Computed values

wurtzite ZnS by HSE06@PBE => calculated band gap 3.21 eV; vs experiment: band gap 3.91 eV (2H, 2 K, gap at Gamma)
HfSSe (space group P3m1) by B3LYP => calculated band gap 1.89 eV
MoSeTe (space group P3m1) by r2SCAN+rVV10 => calculated band gap 0.50 eV
H4FePtO4 (space group P2/m), same cell size and shape as H4FeNiO4 by optB86b-vdW => calculated band gap 0.00 eV
ScTaO4 (space group P-4m2) by r2SCAN+D3(BJ) => calculated band gap 3.07 eV
Ge2Sb4SeTe7 (space group Cm), -0.8% [010] uniaxial strain by r2SCAN+rVV10 => calculated band gap 0.24 eV
cubic PdSe2, input geometry: Pbca by rVV10 => calculated band gap 0.00 eV; vs experiment: PdSe2 (layered pentagonal, Pbca): band gap 0.5 eV (optical transmission and reflection)
La2Au4GaSb (space group R-3m), +1.2% biaxial strain in the (10-10) plane by PBEsol => calculated band gap 0.00 eV
CdInAlO4 (space group R3m), at 6 gigapascals by r2SCAN => calculated band gap 1.49 eV
V2O3 (space group R-3m) by PBE+rVV10L => calculated band gap 0.00 eV; vs experiment: V2O3 (phase not stated): band gap 0.66 eV (70 K)
Na2HPO4 (space group P21), -1% [010] uniaxial strain by HSE06@PBE => calculated band gap 6.85 eV
anatase-type ZrO2, (001) biaxial strain, ε = -1% by LDA (VWN)+SOC => calculated band gap 3.98 eV; vs experiment: unstrained ZrO2 (phase not stated): band gap 5.6 eV
wurtzite AlSb (space group P63mc), +0.75% biaxial strain in the (0001) plane by GW (G0W0@PBE) => calculated band gap 1.59 eV; vs experiment: unstrained AlSb (phase not stated): band gap 1.6 eV (indirect, approximate absorption edge, optical absorption)
Ag6MgO4 (space group P63mc) by HSE06 => calculated band gap 0.00 eV
Ti2CO2 (space group I-4m2), at 9 GPa by PBE => calculated band gap 0.73 eV
NiAu (space group P4/mmm), spin-polarized, FM by PBE => calculated band gap 0.00 eV
ordered Ge0.25Si0.75O2 (space group C2), -0.8% [010] uniaxial strain by HSE06@PBE => calculated band gap 6.84 eV
anatase TiO2 by r2SCAN => calculated band gap 2.49 eV; vs experiment: band gap 3.2 eV (anatase)
Hf3ZrN4 (space group Cmmm), -1.5% biaxial strain in the (001) plane by PBE => calculated band gap 0.00 eV
cubic LaAlO3, +3% strain along [110], no Poisson relaxation by GW (G0W0@PBE) => calculated band gap 4.43 eV; vs experiment: unstrained LaAlO3 (perovskite): band gap 5.6 eV (d-state bandgap)
C15 TaV2 (space group Fd-3m), (001) biaxial strain, ε = +1.2% by PBE => calculated band gap 0.00 eV; vs experiment: unstrained TaV2 (C-15, Fd-3m): band gap 0 eV (a metal, no gap)
Cd2ZnBr6 (space group P-3m1), same cell size and shape as Cd2ZnCl6 by HSE06@PBE => calculated band gap 3.95 eV
LiCrS2 (space group C2/m), +1% [001] uniaxial strain by PBEsol => calculated band gap 0.80 eV
RuAl5 (space group R-3c) by PBE => calculated band gap 0.00 eV